compound  space group  case  experiment  theory  atomic volume [Å^3/atom]
atokite (Pd3Sn)  -  (111) plane strained biaxially by -1.5%  unstrained Pd3Sn (Pm-3m): volume 15.71 Å³/atom (diffraction)  DFT (PBEsol)  15.4
C8H4Cl2N2  C2/c  -  volume 12.25 Å³/atom (120 K, diffraction)  PET-MAD-S 1.6+D3(BJ) (machine-learned potential)  12.0
CGe3Si2  P3m1  uniaxial strain ε = +1.5% along [0001]  -  DFT (PBEsol)  18.3
Zr4CuNi  I422  -  -  EAM (force field)  17.9